Computed values

ZnYAlSeTe₃ in P1 by MACE-MPA-0 (machine-learned potential) => bulk modulus B 37 GPa
scandium iron tin germanide (Sc₂FeSn₄Ge₂) in I4/mmm by LAK (remark: doubtful) => mean density of states in a window of roughly ±0.2 eV centred on EF 0.190 states/eV per atom
indium bismuth sulfide (In₄BiS₃) in I4/mmm, under an applied pressure of 6 GPa by PET-OMAD-S (machine-learned potential) => volume 22.0 A^3/atom
Se in R-3m, at 2 GPa by PBEsol+D3(BJ) => volume 21.5 A^3/atom [experimental value: Se (P21/c) at ambient pressure: volume 28.47 Å³/atom (173 K, diffraction)]
B2Br3I3 in Pm, at 8 GPa by DD-RSH-CAM => computed lowest direct bandgap 3.577 eV
tungsten niobium vanadium carbide (WNbV₂C₃) in R3m by DFT-r2SCAN => theoretical density 9.136 g cm⁻³, average nearest-neighbor distance 2.084 Å, lattice parameter a 2.989 Å, lattice constant c 29.22 Å, average W-site bond length (3 nearest neighbors) 2.093 Å
MgTl₂SiTeSe₃ in Cm by DFT-HSE06 => computed energy band gap 1.01 eV
MnFe₂Zn₃ intermetallic in Cmmm by PET-OMat-S (machine-learned potential) => E_f 0.01 eV atom⁻¹